Calculated properties

rev-vdW-DF2 gives SiH (P-3m1) a volume of 16.2 Å³/atom. In experiments on it, the volume is 17.15 Å³/atom (diffraction).
DFT (PBEsol) gives the iron cobalt nickel boride FeCo2NiB4 (Pm) (-1% uniaxial strain along [010]) a volume of 7.6 Å³/atom.